* AcHgO6I (space group P312), under biaxial strain of +3% in the (10-10) plane: r²SCAN (remark: without LO-TO splitting) top zone-centre optical mode 694 cm^-1
* Zr2NbIn (space group P4/mmm): MACE-MPA-0 (machine-learned potential) (remark: without LO-TO splitting) top zone-centre optical mode 164 cm^-1
* SnSiGe2 (space group P3m1), +3% uniaxial strain along [1-100]: PET-OMat-S (machine-learned potential) (remark: without LO-TO splitting) top zone-centre optical mode 368 cm^-1
* TaCo2Al (space group Fm-3m), -2.25% [110] uniaxial strain: r²SCAN (remark: without LO-TO splitting) top zone-centre optical mode 348 cm^-1
* La4SnSe3 (space group I4/mmm), -0.8% [100] uniaxial strain: GGA-PBEsol (remark: without LO-TO splitting) top zone-centre optical mode 186 cm^-1
* ScCu4Al (space group F-43m): GGA-PBEsol (remark: without LO-TO splitting) top zone-centre optical mode 347 cm^-1
* PtAg3 (space group Pm-3m), +2% [001] uniaxial strain, lateral dimensions fixed: HSE (remark: without LO-TO splitting) top zone-centre optical mode 165 cm^-1
* SrBi2HfO6 (space group R3), under 6 GPa: r²SCAN (remark: without LO-TO splitting) top zone-centre optical mode 656 cm^-1
* Cd2Zn3S3Se2 (space group Imm2), under biaxial strain of +1% in the (010) plane: GGA-PBEsol (remark: without LO-TO splitting) top zone-centre optical mode 301 cm^-1
* Ca2CuO3 (space group Immm), +1% [001] uniaxial strain: GGA-PBEsol (remark: without LO-TO splitting) top zone-centre optical mode 668 cm^-1; vs experimental value: unstrained Ca2CuO3 (Immm): highest zone-centre phonon 670 cm⁻¹ (powder, FTIR transmission)
* Sr6Ca2N4Se (space group R3m), under biaxial strain of +0.8% in the (0001) plane: r²SCAN (remark: without LO-TO splitting) top zone-centre optical mode 433 cm^-1
* LaH2Br (space group R-3m), under 3 GPa: HSE06+D3 (remark: without LO-TO splitting) top zone-centre optical mode 1176 cm^-1